Computed values

Crystal & Symmetry & Case & lab value & Functional & Remark & Theoretical VBM–CBM gap [eV] \\
\hline
ilmenite-type LiTaO$_{3}$ & - & - & LiTaO3 (R3c): band gap = 4.7 eV & HSE & - & 6.07 \\
TlRe$_{3}$Se$_{4}$Cl$_{2}$ & P$\bar{1}$ & - & - & r²SCAN+rVV10 & - & 1.70 \\
Cs$_{2}$InBrF$_{4}$ & P4/mmm & - & - & HSE & - & 3.50 \\
K2MgCl4 & I4/mmm & start: r²SCAN & - & GW (G₀W₀@r²SCAN) & - & 8.33 \\
Cs$_{3}$Sc$_{3}$Hf$_{2}$S$_{10}$ & Cm & - & - & HSE & - & 2.61 \\
BiAlTe$_{3}$ & P6$_{3}$mc & - & - & HSE & - & 1.47 \\
CsSn$_{2}$Cl$_{5}$ & Ima2 & - & - & r²SCAN+rVV10 & - & 3.36 \\
Na4H3 & R-3m & - & - & r²SCAN+rVV10 & - & 0.00 \\
SrCa$_{2}$Mg$_{6}$N$_{6}$ & P$\bar{3}$m1 & - & - & HSE & - & 3.10 \\
ScTi$_{2}$N$_{3}$ & P$\bar{3}$m1 & - & - & r²SCAN & - & 0.00 \\
LuAlSnO5 & Pbam & - & - & an optimally tuned hybrid with spin-orbit coupling & - & 6.39 \\
CeTh$_{2}$O$_{4}$Se$_{2}$ & I4mm & - & - & HSE & - & 0.87 \\
Tb3AuSnS7 & P63 & - & - & HSE & 4f levels left out & 2.54 \\
pyrochlore Pr$_{2}$Hf$_{2}$O$_{7}$ & - & - & - & HSE & 4f levels left out & 5.66 \\
Ge2SeS & R3m & - & Ge2SeS (alloy, Pnma): band gap = 1.38 eV (polarised absorption and photoreflectance) & optB86b-vdW & - & 0.42 \\
K$_{4}$ZnP$_{2}$ & R$\bar{3}$m & - & - & G0W0 with spin-orbit coupling & - & 2.19 \\
KNaAs2H4 & C2 & - & - & DD-r²SCANH with spin-orbit coupling & - & 4.06 \\
NbO2(CNO) & C2 & - & - & HSE & - & 3.36 \\
cubic Cs$_{2}$AgBiCl$_{6}$ & - & - & band gap = 2.77 eV (double perovskite) & DD-r²SCANH with spin-orbit coupling & - & 3.33 \\
Sr8Al12O21Te2 & Cm & - & - & HSE & - & 3.56 \\
AcSbTe$_{2}$ & Amm2 & - & - & rev-vdW-DF2 & - & 0.00 \\
CaHf2TaHg2 & P4/mmm & - & - & r²SCAN & - & 0.00 \\
ScInTe$_{2}$ & R$\bar{3}$m & - & - & HSE & - & 0.00 \\
Bi$_{2}$CrS$_{4}$Cl & C2/m & - & - & HSE & - & 2.03 \\